| Compound | Symmetry | System | Method | Remark | Result | measured |
|---|---|---|---|---|---|---|
| hexagonal O2 Si1 | P6_222, No. 180 | - | SevenNet-0 (machine-learned potential) | - | atomic volume 14.0 Å3/atom | volume 13.23 Å³/atom (diffraction) |
| rhombohedral ordered Cd0.5Zn0.5SnO3 | R3, No. 146 | +2.4% shear strain between [0001] and [11-20] | PBE | doubtful | directionally averaged hole effective mass (harmonic mean) 2.564 m_e | - |
| rock-salt ZnO | - | - | PET-MAD-S 1.6+D3(BJ) (machine-learned potential) | - | atomic volume 9.6 Å3/atom | ZnO (P63mc): volume 11.90 Å³/atom (293 K, diffraction) |
| zinc-blende ZnS | - | - | PBE | - | calculated minimum vertical band gap 2.234 eV | band gap 3.67 eV (zinc-blende, 298 K, direct, optical absorption) |
| PdCl2 | P42/mnm | - | LDA | - | atomic volume 19.8 Å3/atom | PdCl2 (Pnnm): volume 23.33 Å³/atom (diffraction) |
| ZrTi2Si2Ge | Cmmm | at 15 GPa | PBE | - | density of states within about 0.2 eV of the Fermi energy 0.499 states/eV per atom | - |
| rhombohedral Co1 Pd1 | R-3m, No. 166 | - | PBE | - | atomic volume 13.4 Å3/atom | - |
| α-Si3N4 | P31c | +1% biaxial strain in the (0001) plane | GFN1-xTB (tight binding) | - | energy difference ΔE with respect to the unstrained lattice 2.473 meV atom⁻¹; direction-averaged in-plane stress σip (positive for tension) 3.490 GPa | - |
| hexagonal B1 Fe4 Lu1 | P6/mmm, No. 191 | - | PBE | - | cell parameter a 5.005 Å; c lattice constant 7.006 Å | a = 4.994 Å (CeCo4B type, 298 K) |
| Si3As3N | P63/m | - | r²SCAN | - | calculated minimum vertical band gap 1.518 eV | - |
| tetragonal ordered Sr0.5Ca0.5SnO3 | I-42m, No. 121 | - | LAK | doubtful: it includes the strain energy of another functional's geometry | formation energy per atom -2.53 eV/atom | - |
| rhombohedral ordered Tl2CTe0.5Se0.25S0.25 | R3m, No. 160 | +1% biaxial strain in the (11-20) plane | PET-OMat-S+D3(BJ) (machine-learned potential) | - | atomic volume 25.5 Å3/atom | - |
| ZrWSi2 | P-6m2 | - | LDA | - | atomic volume 16.7 Å3/atom | - |
| Y2C2IBr | - | sheet, +3% uniaxial strain in its plane, at right angles to a shortest lattice vector | LDA | - | calculated band gap 0.00 eV | - |
| GaAl3O6 | R3 | - | r²SCAN | - | calculated minimum vertical band gap 5.827 eV | GaAl3O6 (alloy, R-3c): band gap 7.88 eV (film, XPS energy-loss onset) |
| GeS2 | - | sheet, +1.5% uniaxial strain in its plane, at right angles to a shortest lattice vector | PBEsol | - | calculated minimum vertical band gap 1.571 eV | - |
| Sn2SSe | Amm2 | - | rev-vdW-DF2 | - | atomic volume 25.4 Å3/atom | - |
| RhAl3 | Pm-3m | - | optB88-vdW | without LO-TO splitting | maximum zone-center phonon frequency (no LO-TO splitting) 351 cm^-1 | - |
| hexagonal ordered Mg0.2Zn0.8O | P6_3mc, No. 186 | - | rigid-ion Morse (force field) | - | bulk modulus 144 GPa | - |
| InAlPSb | Pmm2 | - | PBEsol | - | formation energy per atom -0.17 eV/atom | - |
| stannite-type Cu2ZnSnSe4 | - | +0.8% uniaxial strain along [100] | r²SCAN | - | energy difference ΔE with respect to the unstrained lattice 0.186 meV atom⁻¹; uniaxial stress (tension positive) 0.361 GPa | - |
| monoclinic Ge1 In2 O7 Si1 | Cm, No. 8 | - | LDA | doubtful | directionally averaged hole effective mass (harmonic mean) 2.485 m_e | - |
| LiV8O13 | P1 | - | r²SCAN | - | net spin moment 0.68 μ_B/atom | - |
| MgCdF4 | Cmmm | +1% biaxial strain in the (001) plane, other dimensions held | HSE06@PBE | - | calculated minimum vertical band gap 6.451 eV | - |